Simulation summary

Li substituting for Nb in Nb [Im-3m] (1 in 32) was studied in DFT-LDA, where its a-axis lattice constant equals 3.241 Å, its avg. dopant–NN distance (8 neighbors) equals 2.783 Å and its relative change in volume per atom equals -0.676 %.
Within revPBE, the (100) surface plane of TaYO4 [I-4m2] (8.0 Å film) is found to have an electron affinity (EA) of 2.70 eV.
CaFCl [P6_3/mmc] was studied in HSE06@PBE, where its calculated band gap E_g equals 7.25 eV.
The (11-20) surface plane of Al2NbTi3C2 [P3m1] (6.1 Å film) was studied in r²SCAN (remark: doubtful: it includes the strain energy of another functional's geometry), where its surface energy σ equals 2.57 J/m².
Within HSE06@PBE, ZnMg3S3Se [Amm2] is found to have a calculated band gap E_g of 3.37 eV.
Within r²SCAN, the (010) surface plane of Pb7La3 [Cmmm] (13.0 Å film) is found to have an E_vac − E_F of 3.25 eV.
A nanosheet of SnO was studied in r²SCAN, where its VBM depth below vacuum equals 5.77 eV.
A nanosheet of α-GeS (4 layers) was studied in r²SCAN, where its VBM depth below vacuum equals 5.09 eV. Measurements on GeS (orthorhombic (GeS-type, Pnma)) find an ionisation energy of 5.7 eV (photoemission).
Be4CdS3Se2 [Cm] was studied in HSE06@PBE, where its calculated largest energy gap near the Fermi level equals 3.067 eV and its calculated occupied-unoccupied gap equals 3.067 eV.
Within revPBE, Re2YGeC [Cmcm] is found to have a calculated band gap E_g of 0.00 eV.
Within optB88-vdW, the (001) surface plane of monoclinic Li2CO3 (5.6 Å film) is found to have an electron affinity (EA) of 1.32 eV.
The (10-10) surface plane of Ag4SrSb2 [R-3m] (4.1 Å film) was studied in r²SCAN, where its surface energy σ equals 0.77 J/m².